Simulation summary

Task: estimate the r2SCAN result for Ni$_{2}$SnTi$_{2}$ (space group P4/mbm, No. 127).
Answer: electron occupation of the 5p subshell per tin atom 3.1 and mean energy of the filled tin 5p states measured from the Fermi level -3.88 eV

Experimentally, NdCoB5O10 (P21/c) has a volume of 9.17 Å³/atom (diffraction).
Task: estimate the r2SCAN+U result for NdCoB5O10 (space group P21/c).
Answer: atomic volume 9.2 Å³/atom

Task: estimate the r2SCAN result for recoil-free γ-ray resonance absorption by ruthenium-99 in AuRuSc$_{2}$ (space group Fm$\bar{3}$m, No. 225).
Answer: δ(Ru) relative to metallic Ru -0.03 mm/s and Ru quadrupole coupling constant 0.00 mm/s

Q: What does r2SCAN give for Cu$_{2}$La$_{3}$Sn$_{7}$ (space group Cmmm, No. 65)?
A: The average net Bader charge per La atom is 1.41 e, the average net Bader charge per Cu atom is -0.38 e and the average net Bader charge per Sn atom is -0.50 e.

Task: estimate the r2SCAN result for Dy$_{2}$F$_{2}$OSe (space group P6$_{3}$/m, No. 176).
Answer: electric field gradient V$_{zz}$ at O 1.33 ×10²¹ V/m², η$_{Q}$(O) 0.14, modulus of the oxygen nuclear quadrupole coupling e²Qq/h 0.825 MHz, highest ν$_{NQR}$(O) 0.246 MHz, electric field gradient V$_{zz}$ at Se -5.14 ×10²¹ V/m² and η$_{Q}$(Se) 0.53

As measured, Hg2Rh (P4/mmm) has a volume of 20.70 Å³/atom (diffraction).
Q: What does r2SCAN give for Hg$_{2}$Rh (space group P4/mmm, No. 123)?
A: The atomic volume is 21.2 Å³/atom.

Task: estimate the r2SCAN shifted to the HSE06 gap result for GeN$_{3}$Sr$_{3}$ (space group R$\bar{3}$, No. 148).
Answer: zero-frequency electronic refractive index 2.56, high-frequency relative permittivity 6.54, real refractive index (589 nm) 2.41, long-wavelength refractive-index anisotropy 0.472, birefringence at 589 nm 1.098 and direct absorption onset at α = 1 μm⁻¹ 1.17 eV

Q: What does r2SCAN give for C$_{2}$RuSc$_{2}$ (space group P4/mbm, No. 127)?
A: The CIELAB lightness L* is 76, the a* is 1, the CIE b* is 3 and the C*$_{ab}$ is 3.

Q: What does r2SCAN give for Al$_{7}$Cu$_{2}$Zr$_{3}$ (space group R$\bar{3}$m, No. 166) (remark: metallic, and in good metals electrons carry most of the heat)?
A: The B/G is 1.38, the longitudinal acoustic velocity is 7.03 km s⁻¹, the S-wave velocity V$_{S}$ is 4.27 km s⁻¹, the average acoustic velocity is 4.72 km s⁻¹, the Debye temperature T$_{D}$ is 553 K and the κ$_{L}$,min is 1.3 W m⁻¹ K⁻¹.

Task: estimate the r2SCAN result for LaMgY$_{3}$ (space group C2/m, No. 12).
Answer: (ρλ)_max (worst transport axis) 92.2 ×10⁻¹⁶ Ω m²

Q: What does r2SCAN+rVV10 shifted to the HSE06 gap give for InP$_{3}$Rb$_{6}$ (space group P1, No. 1)?
A: The calculated optical absorption onset relative to E$_{g}$ is 0.19 eV, the direct absorption onset at α = 10 μm⁻¹ is 2.16 eV, the absorption coefficient at 589 nm from direct transitions is 8.5 per μm and the photovoltaic efficiency limit of a 0.5 μm film from direct optical transitions is 27.3 %.

Q: What does r2SCAN with spin–orbit coupling give for MgBe2F6 (space group C2/c)?
A: The spin-orbit-induced spin splitting in the valence band is 0.00 meV, the spin-splitting coefficient α$_{VB}$ is 0.00 eV Å, the spin splitting of the conduction band is 0.00 meV and the SOC-induced spin-splitting parameter α (conduction band) is 0.00 eV Å.

Task: estimate the r2SCAN result for Au$_{2}$Ca$_{2}$In$_{3}$Zn (space group Cm, No. 8).
Answer: reflectivity at 450 nm 61 %, reflectivity at 550 nm 56 %, reflectivity at 633 nm 56 % and reflectivity at 650 nm 56 %

Task: estimate the r2SCAN+rVV10 result for Bi$_{2}$InS$_{6}$Tl$_{3}$ (space group C2/m, No. 12).
Answer: effective mass m$_{n}$* for electrons 10° away from [101] 0.19 m₀, electron mass parallel to the b-axis 0.27 m₀ and effective mass m$_{n}$* for electrons 16° away from [10$\bar{1}$] 0.29 m₀

Task: estimate the r2SCAN+U+rVV10 result for Cl$_{9}$NaRb$_{3}$Ti$_{2}$ (space group Cm, No. 8).
Answer: effective mass m$_{n}$* for electrons 9° away from [101] 36 m₀

Q: What does r2SCAN give for P$_{4}$ScY$_{3}$ (space group P2/c, No. 13)?
A: The unscreened free-electron (Drude) plasma energy is 1.94 eV, the ħω of the lowest plasmon is 16.61 eV, the opaque-surface solar absorptance α$_{sol}$ is 62 %, the visible light transmittance of a 10 nm film is 38 %, the spectral width of the hyperbolic regime is 0.00 eV and the average interband dielectric loss factor ε″ over the 800–2500 nm band is 6.7.

Q: What does r2SCAN+rVV10 give for C14H12N4O2S (space group P-1)?
A: The atomic volume is 9.9 Å³/atom.

Task: estimate the r2SCAN result for AuIrLa$_{3}$ (space group Cmcm, No. 63).
Answer: total DOS at the Fermi energy calculated with SOC 0.89 per eV per atom

Q: What does r2SCAN+rVV10 give for TlScIn2Cl6 (space group R-3)?
A: The electron occupation of the 5p subshell per indium atom is 0.8, the electron occupation of the 3p subshell per chlorine atom is 5.4 and the barycentre of the filled part of the Cl 3p band referenced to the valence band edge E$_{v}$ is -2.39 eV.

Q: What does r2SCAN give for Ce$_{2}$CrIrO$_{2}$P$_{2}$ (space group P$\bar{4}$m2, No. 115)?
A: The magnetic moment per atom is 0.47 μ_B/atom.

Q: What does r2SCAN give for AgIn12Sn6 (space group R-3)?
A: The electron occupation of the 5s subshell per tin atom is 1.6, the mean energy of the filled tin 5s states measured from the Fermi level is -6.52 eV, the electron occupation of the 5p subshell per tin atom is 2.3 and the mean energy of the filled tin 5p states measured from the Fermi level is -3.15 eV.

Measurements on Na5AgGe2S7 (monoclinic) find a density of 2.912 g/cm³ (calculated from lattice parameters).
Task: estimate the r2SCAN result for Na5AgGe2S7 (space group C2/c).
Answer: shear elastic modulus 14.5 GPa, elastic modulus (E) 37.3 GPa, Poisson coefficient 0.29, calculated density 2.92 g/cc, B 29.4 GPa and universal anisotropy index A^U 0.55

Q: What does r2SCAN give for La2PdAl (space group P4/mmm)?
A: The shear elastic modulus is 20.0 GPa, the elastic modulus (E) is 54.1 GPa, the Poisson coefficient is 0.35, the calculated density is 6.51 g/cc, the B is 60.6 GPa and the universal anisotropy index A^U is 0.87.

Task: estimate the r2SCAN+rVV10 result for ULaRbS$_4$ (space group Imma).
Answer: nearest-neighbour U–S distance 2.70 Å, nearest-neighbour La–S distance 2.90 Å and nearest-neighbour Rb–S distance 3.08 Å